DFT results

Formula, Symmetry, experimental value, Method, Result
tetragonal NbCuCo2 intermetallic, P4/mmm, -, PBE, lowest q = 0 optical phonon frequency ν_opt (minus sign if imaginary) 155.9 cm-1
hexagonal tungsten mononitride, P63/mmc, WN (P-6m2): volume 10.23 Å³/atom (diffraction), PBE, volume 10.3 Å³/atom